Simulation summary

Formula & Space group & Functional & V/N [Å3/atom] & experimental value \\
\hline
Cu2ZnSiS4 & Pmn21 & PET-MAD-S 1.6 (machine-learned potential) & 17.9 & volume 18.26 Å³/atom (296 K, diffraction) \\